First-principles data

When Li3Lu2ScPt3Sn3 in #44 is calculated with r2SCAN, the formation enthalpy is -1.0 eV atom⁻¹.
When K2PtS2 in #36 is calculated with r2SCAN+D3(BJ)-ATM, the formation enthalpy is -1.2 eV atom⁻¹.
When Ti2Pt2SnSi in #160 is calculated with PBEsol, the formation enthalpy is -0.9 eV atom⁻¹.
When Li3ClIBr in Cc is calculated with LDA, the formation enthalpy is -1.7 eV atom⁻¹.
When ordered SnS0.8Te0.2 in #12 is calculated with HSE06, the formation enthalpy is -0.3 eV atom⁻¹.
We ran HSE06 on RbPt2Se3 in R-3m and found that its formation enthalpy is -0.8 eV atom⁻¹.
We ran r2SCAN on chromium diarsenide (CrAs2) in #58 (remark: not the ground state; doubtful: it relaxed to a cell whose proportions differ from the given one's by over 8%) and found that its formation enthalpy is -0.2 eV atom⁻¹.
When ZrAuGa in #216 is calculated with r2SCAN+rVV10, the formation enthalpy is -0.6 eV atom⁻¹.
We ran PET-OMat-S (machine-learned potential) on Li2Na2STe in #99 and found that its formation enthalpy is -0.9 eV atom⁻¹.
We ran PET-MAD-S 1.6 (machine-learned potential) on BiSAt in #11 (remark: doubtful: it relaxed to a cell whose proportions differ from the given one's by over 8%) and found that its formation enthalpy is -0.5 eV atom⁻¹.
We ran HSE06 on Ra3Sr3S5O in #8 (remark: doubtful: it includes the strain energy of another functional's geometry) and found that its formation enthalpy is -2.2 eV atom⁻¹.
When Cu2Al2Te3Se in #5 is calculated with PET-MAD-S 1.6 (machine-learned potential), the formation enthalpy is -0.5 eV atom⁻¹.
When BeZnGe2As4 in #82 is calculated with HSE06, the formation enthalpy is -0.2 eV atom⁻¹.
When GeTa3C3Sn in #38 is calculated with vdW-DF-cx (remark: doubtful: it includes the strain energy of another functional's geometry), the formation enthalpy is 0.4 eV atom⁻¹.
We ran HSE06 on Ba3Ga2O6 in #139 and found that its formation enthalpy is -2.4 eV atom⁻¹.
We ran HSE06 on cubic LaFeO3 in Pm-3m and found that its formation enthalpy is -2.6 eV atom⁻¹. Measurements on LaFeO3 (Pnma) find a formation enthalpy of -1351 kJ/mol, or -2.801 eV/atom (compiled experimental thermochemistry).
When LaYS2 in #166 is calculated with r2SCAN+rVV10, the formation enthalpy is -2.5 eV atom⁻¹.
When Ti3Nb in Cmcm is calculated with HSE06 (remark: doubtful: it includes the strain energy of another functional's geometry), the formation enthalpy is 0.1 eV atom⁻¹.
When HfSn3S7Se in #156 is calculated with rVV10, the formation enthalpy is -0.8 eV atom⁻¹.
When CaIn2PbIBr5 in #1 is calculated with PBEsol, the formation enthalpy is -1.2 eV atom⁻¹.
When PtPb3SeTe3 in #160 is calculated with PBEsol, the formation enthalpy is -0.3 eV atom⁻¹.
We ran AM05 on ordered Mg0.25Cd0.75S in #121 and found that its formation enthalpy is -0.8 eV atom⁻¹.
When MgZn2O3 in #25 is calculated with r2SCAN, the formation enthalpy is -2.0 eV atom⁻¹.
We ran PBEsol on Cs2Ag2Si3C in #25 and found that its formation enthalpy is 0.7 eV atom⁻¹.